Simulation summary

formula  space group  case  functional  remark  result  lab value
Pb2CdSeTe2  I4/mmm  -  DFT-PBEsol  without LO-TO splitting  highest optical phonon frequency at Γ 160 cm-1  -
La₄RhLi₂In  R3̄m, rhombohedral  -  MACE-MPA-0 (machine-learned potential)  -  E_f -0.3 eV/atom  -
HfMnIrGe  F4̄3m, cubic  -  DFT (LDA)  -  bulk modulus 238 GPa  -
C₂Cl₄N₃P  Cmcm, orthorhombic  -  rVV10  -  lowest ω_opt(Γ) (< 0 if imaginary) 36.39 cm-1  -
Cu₂SnBi  P3̄m1, trigonal  P3̄m1 atomic arrangement with 50% mixed pairs  N12  -  electronic DOS in a window of about ±0.4 eV centered on the Fermi energy 0.377 states/eV per atom  -
Ir₇Ni₂  P3̄1m, trigonal  -  DFT-PBEsol  -  bulk modulus 350 GPa  -
BaZrO₃  I4/mcm, tetragonal  -  DFT-PBEsol  -  average volume per atom 15 Å^3/atom  BaZrO3 (Pm-3m): volume = 14.73 Å³/atom (diffraction)
ordered Hf₀.₅Ti₀.₅NbSeTe₃  P1, triclinic  -  r2SCAN+D3(BJ)  -  average volume per atom 27 Å^3/atom  -
C₂₂H₁₂Se₄  P1̄, triclinic  -  rVV10  without LO-TO splitting  highest optical phonon frequency at Γ 3110 cm-1  -
C₆H₁₆O₄P₂  P1̄, triclinic  at a pressure of 8 GPa  r2SCAN+D3(BJ)  doubtful: the cell isn't fully relaxed  average volume per atom 7 Å^3/atom  C6H16O4P2 (P-1) at ambient pressure: volume = 9.21 Å³/atom (294 K, diffraction)
chalcopyrite CuGaSe2  I-42d  -  PBE0  -  calculated band gap 2.0 eV  band gap = 1.63 eV (chalcopyrite, 298 K)
Fe3GaN  Cmcm  +0.5% biaxial strain in the (001) plane  DFT-r2SCAN  -  electronic DOS in a window of about ±0.2 eV centered on the Fermi energy 0.690 states/eV per atom; spin polarization P close to the Fermi level -35.70 %; maximum site-projected spin moment 2.386 μB; strain energy Es 0.429 meV/atom; mean in-plane normal stress in the tension-positive convention 1.121 GPa  -
SrTaO₂  C2/m, monoclinic  -  DFT-r2SCAN  -  average volume per atom 13 Å^3/atom  -
Sr3Hf2S7  I4/mmm  -  DFT-r2SCAN  -  E_f -2.1 eV/atom  -
ZrTiPd2Cu2Al2  P-4m2  +0.75% uniaxial strain along [001]  DFT-PBEsol  -  average volume per atom 15 Å^3/atom  -
Pd7Hg  Fm-3m  -  DFT-r2SCAN  -  calculated band gap 0.0 eV  -
Co₂AlSi₂  P3̄m1, trigonal  -  DFT-HSE06  -  second-order elastic constant C33 453.6 GPa; second-order elastic constant C44 88.71 GPa; isotropic Poisson ratio (VRH) 0.270; polycrystalline P-wave velocity 7.916 km/s; transverse wave speed cT in a polycrystalline solid 4.444 km/s; θD from elastic constants 645.6 K  -
Sr₄Ag₃Sn  Pmm2, orthorhombic  +2% (001) biaxial strain  DFT-PBEsol  doubtful  strain energy Es 3.771 meV/atom  -
Cd₂WVN₄  P6̄m2, hexagonal  cell parameters taken from Cd₂WMoN₄  DFT-HSE06  -  calculated band gap 0.0 eV  -
TiAgGa  P6₃/mmc, hexagonal  -  MN15-L  -  electronic DOS in a window of about ±0.2 eV centered on the Fermi energy 0.863 states/eV per atom  -
V₂C  I4/mcm, tetragonal  -  PET-OMAD-S (machine-learned potential)  -  second-order elastic constant C44 159.9 GPa; isotropic Poisson ratio (VRH) 0.252; polycrystalline P-wave velocity 8.664 km/s; transverse wave speed cT in a polycrystalline solid 4.991 km/s; θD from elastic constants 775.6 K  V2C (phase not stated): Debye temperature = 490 K (calorimetric, low-temperature specific heat)
ordered In₀.₆Al₀.₄Sb  R3m, rhombohedral  -  DFT-r2SCAN  -  E_f -0.2 eV/atom  -
Ca₂LiIn₃Al₄  P4̄m2, tetragonal  -  DFT-r2SCAN  doubtful  electronic DOS in a window of about ±0.2 eV centered on the Fermi energy 0.199 states/eV per atom  -
C₁₄H₄Te₁₂  P2₁, monoclinic  -  r2SCAN+D3(BJ)  -  average volume per atom 22 Å^3/atom  -